Simulation summary

* Ta₂WCo₉ [R3m, rhombohedral], -0.75% strain applied along the [0001] axis: MACE-MPA-0 (machine-learned potential) atomic volume 12 Å³/atom
* TaNb₃N₄ [Pm, monoclinic]: MACE-MPA-0 (machine-learned potential) atomic volume 13 Å³/atom
* CsCl-type AuZn, +1% (001) biaxial strain: PET-MAD-S 1.6 (machine-learned potential) atomic volume 16 Å³/atom [experiment: unstrained AuZn (Pm-3m): volume = 15.48 Å³/atom (diffraction)]
* CaMgGe [F4̄3m, cubic]: PBEsol atomic volume 25 Å³/atom
* β′-TaRu: PBE atomic volume 16 Å³/atom [experiment: volume = 15.37 Å³/atom (diffraction)]
* Si₂GeO₆ [C222, orthorhombic], +3% (100) biaxial strain: PBE atomic volume 15 Å³/atom
* C15 LuNi₂, -1.6% strain applied along the [001] axis: PBE atomic volume 15 Å³/atom [experiment: unstrained LuNi2 (Fd-3m): volume = 14.81 Å³/atom (diffraction)]
* ScBN₂ [P3m1, trigonal]: r2SCAN atomic volume 10 Å³/atom
* SrLaCuO₄ [Cmmm, orthorhombic]: PET-OMAD-S (machine-learned potential) atomic volume 13 Å³/atom
* Ba₂BiTaO₆ [R3̄, rhombohedral], -1% (0001) biaxial strain: PBE atomic volume 16 Å³/atom
* In₂Al₃P₂As₃ [R3m, rhombohedral], -1.5% (112̄0) biaxial strain: RPBE atomic volume 25 Å³/atom
* Mo₃Mn₃Pt₂ [P6̄m2, hexagonal], +0.8% strain applied along the [11̄00] axis: PBEsol atomic volume 14 Å³/atom
* SnSi₄C₃Ge₂ [R3m, rhombohedral], under 8 GPa: LDA atomic volume 14 Å³/atom
* cotunnite HfO2 [Pnma]: LDA atomic volume 9 Å³/atom [experiment: HfO2 (P21/c): volume = 11.53 Å³/atom (diffraction)]
* InAlN₂ [P6̄m2, hexagonal]: PET-OMat-S (machine-learned potential) atomic volume 13 Å³/atom
* NaAgClI [P4/mmm, tetragonal]: revPBE atomic volume 30 Å³/atom